LDA gives tetragonal Ta2Co intermetallic (I4/mcm, no. 140) (remark: doubtful: it includes the strain energy of another functional's geometry) a formation energy from the elements of -0.28 eV/atom.
PET-OMat-S (machine-learned potential) gives tetragonal iron aluminum silicide (Fe3AlSi2) (P4/mmm, no. 123) an elastic stiffness coefficient c44 of 122.5 GPa, a polycrystalline Poisson's ratio ν (Hill average) of 0.255, a polycrystalline longitudinal sound velocity of 7.670 km s⁻¹, a transverse sound velocity v_t of the polycrystalline aggregate of 4.401 km s⁻¹ and a Debye temperature from elastic constants of 657.3 K.
PBEsol0 gives rock-salt zinc oxide a theoretical band-gap energy of 3.45 eV. As measured, ZnO (wurtzite, P63mc) has a band gap of 3.38 eV.
LDA gives monoclinic BiSbNb2O8 (Cm, no. 8) (periodic 1/1 multilayer) a formation energy from the elements of -2.45 eV/atom.
PBEsol+DMFT predicts that TiMnCo4Sn2 (P4/mmm) (1 + 1 superlattice) has a theoretical band-gap energy of 0.00 eV.
SCAN+rVV10 gives trigonal Ag4PtAu intermetallic (P-3m1, no. 164) (periodic 1/1 multilayer) an average DOS within approximately ±0.4 eV of the Fermi level of 0.301 states/eV per atom.
PET-OMAD-S+D3(BJ) (machine-learned potential) predicts that triclinic cesium potassium gold chloride (CsKAu2Cl8) (P-1, no. 2) (periodic 2/2 multilayer) has a volume per atom of 26.9 A^3/atom.
AM05 gives tetragonal Mn2Fe4SiGe (P4/mmm, no. 123) (periodic 1/1 multilayer) a magnetization M of 1.45 μ_B/atom.
HSEsol gives MgAsP (I212121) (1 + 1 superlattice) a theoretical band-gap energy of 1.67 eV.
HSE06+D3(BJ) predicts that a nanosheet of Co2AsTe2 (bilayer, one layer rotated by 180°, Te directly above Te) has a theoretical band-gap energy of 0.00 eV.
RPA@r2SCAN predicts that hexagonal molybdenum ruthenium silicide (MoRuSi) (P-6m2, no. 187) has a formation energy from the elements of -0.30 eV/atom.
MS0 predicts that orthorhombic ScNiAl2 intermetallic (Cmcm, no. 63) (remark: doubtful: it includes the strain energy of another functional's geometry) has a formation energy from the elements of -0.68 eV/atom.
MACE-MPA-0 (machine-learned potential) predicts that Eu2Zn2SiGe (P-6m2) (1 + 1 superlattice) has a Voigt–Reuss–Hill shear modulus of 33.71 GPa, an aggregate Young's modulus Y (VRH) of 82.48 GPa, a maximum phonon frequency at Γ (simulation cell) of 253.7 cm^-1, a polycrystalline Poisson's ratio ν (Hill average) of 0.223, a polycrystalline longitudinal sound velocity of 3.798 km s⁻¹ and a transverse sound velocity v_t of the polycrystalline aggregate of 2.266 km s⁻¹.
PBEsol gives tetragonal Ta2V2GeSi (P4mm, no. 99) a volume per atom of 14.6 A^3/atom.
MACE-MPA-0 (machine-learned potential) predicts that monoclinic RhSiS (P21/c, no. 14) has a B_0 of 99 GPa.
r2SCAN predicts that tetragonal calcium copper bismuth antimonide (Ca2Cu2BiSb) (P-4m2, no. 115) (periodic 2/2 multilayer) has an average DOS within approximately ±0.4 eV of the Fermi level of 0.051 states/eV per atom.
r2SCAN predicts that V2B3 (Cmcm) has a formation energy from the elements of -0.85 eV/atom. In experiments on V2B3 (Cmcm), the formation enthalpy is -345.18 kJ/mol (298 K).
r2SCAN gives rhombohedral Y2Ir3Ga intermetallic (R-3m, no. 166) an elastic stiffness coefficient c33 of 283.2 GPa, an elastic stiffness coefficient c44 of 42.84 GPa, a polycrystalline Poisson's ratio ν (Hill average) of 0.331, a polycrystalline longitudinal sound velocity of 4.543 km s⁻¹, a transverse sound velocity v_t of the polycrystalline aggregate of 2.283 km s⁻¹ and a Debye temperature from elastic constants of 291.6 K.
GFN1-xTB (tight binding) predicts that tetragonal In4P2AsSb (I-4, no. 82) has a B_0 of 59 GPa.
PBEsol gives TiCo2Rh (P4/mmm) an average DOS within approximately ±0.4 eV of the Fermi level of 1.289 states/eV per atom.
HSE06 gives orthorhombic Gd2B3C2 (Cmmm, no. 65) an average DOS within approximately ±0.4 eV of the Fermi level of 0.206 states/eV per atom, a spin polarisation in the vicinity of the Fermi level of 6.40 % and a maximum site-projected spin moment of 6.995 Bohr magnetons.
HSE06 predicts that a sheet of PbAt2 (two layers, turned 180°, At over a deeper At) has a theoretical direct gap E_g,dir of 2.559 eV.
r2SCAN gives orthorhombic CsRbCaMgSb2 (Pmm2, no. 25) (periodic 1/1 multilayer) a ρ of 3.735 g/cc, a mean NN distance of 3.352 Å, a lattice parameter along the a axis of 5.155 Å, a cell length b of 5.161 Å, a unit-cell parameter c of 8.795 Å and a Rb–neighbour distance averaged over the 9 closest atoms of 3.978 Å.
HSE06 predicts that triclinic lanthanum yttrium iron carbide (LaYFe2C4) (P1, no. 1) (periodic 2/2 multilayer) has a magnetization M of 0.39 μ_B/atom.
r2SCAN predicts that orthorhombic cadmium ruthenium phosphide (CdRu2P) (Cmcm, no. 63) has an average DOS within approximately ±0.4 eV of the Fermi level of 0.624 states/eV per atom.
r2SCAN predicts that cubic V6MoFe intermetallic (Pm-3, no. 200) has a lattice parameter along the a axis of 4.726 Å, a ρ of 7.197 g/cc, a mean NN distance of 2.383 Å and a V–neighbour distance averaged over the 14 closest atoms of 2.746 Å.
LAK gives tetragonal LaPt4 intermetallic (I4/mmm, no. 139) a formation energy from the elements of -0.65 eV/atom.
optB88-vdW gives tetragonal silicon disulfide (I-42d, no. 122) a formation energy from the elements of -0.82 eV/atom. Measurements on SiS2 (Ibam) find a formation enthalpy of -250.6 kJ/mol (298 K).
HSE12s predicts that cubic lithium cobalt iridium silicide (LiCoIrSi) (F-43m, no. 216) (periodic 1/1 multilayer) has an average DOS within approximately ±0.4 eV of the Fermi level of 0.211 states/eV per atom, a Voigt–Reuss–Hill shear modulus of 140.5 GPa, an aggregate Young's modulus Y (VRH) of 348.4 GPa, a maximum phonon frequency at Γ (simulation cell) of 551.6 cm^-1, a polycrystalline Poisson's ratio ν (Hill average) of 0.240 and a polycrystalline longitudinal sound velocity of 6.134 km s⁻¹.
rev-vdW-DF2 predicts that a nanosheet of Ag2BrI (double layer, interlayer rotation 180°, I at the Ag top site) (remark: doubtful) has an ionization potential of 6.24 eV.
MACE-MPA-0 (machine-learned potential) predicts that hexagonal Hf2Ru2SiGe (P-6m2, no. 187) (periodic 1/1 multilayer) has a Voigt–Reuss–Hill shear modulus of 45.92 GPa, an aggregate Young's modulus Y (VRH) of 126.1 GPa, an elastic stiffness coefficient c11 of 283.3 GPa, an elastic stiffness coefficient c12 of 227.2 GPa, an elastic stiffness coefficient c13 of 81.95 GPa and an elastic stiffness coefficient c33 of 215.2 GPa.
v2-sregTM predicts that rhombohedral Mg4RhNiAuAg (R3m, no. 160) (periodic 1/1 multilayer) has an average DOS within approximately ±0.4 eV of the Fermi level of 0.447 states/eV per atom.